First-principles data

As measured, AlAs (F-43m) has a volume of 22.67 Å³/atom (diffraction). At the PET-OMat-S (machine-learned potential) level, AlAs (aluminium arsenide) (space group I-4m2) shows a volume of 23.6 Å³/atom.